Computed values

intermetallic NaBaBi (F4̄3m, #216) | r²SCAN+rVV10 | volume: 42.5 Å^3/atom; vs observed: NaBaBi (P-62m): volume 36.16 Å³/atom (diffraction)
WCl4 (P21/c) | r²SCAN+U+rVV10 | volume: 23.8 Å^3/atom
KFeBr3 (Pnma) | r2SCAN | volume: 27.9 Å^3/atom
intermetallic VNi₂Be₃ (P6/mmm, #191) | r2SCAN | volume: 9.8 Å^3/atom
Cs2InBi (I41cd) | r2SCAN | volume: 48.6 Å^3/atom
chromium cobalt gallium germanide (Cr₄CoGaGe₂) (I4/mcm, #140) | r2SCAN | volume: 14.1 Å^3/atom
LiAgPdI6 (C2) | r²SCAN+rVV10 | volume: 31.8 Å^3/atom
strontium palladium silicide (SrPdSi₃) (I4mm, #107) | r2SCAN | volume: 18.6 Å^3/atom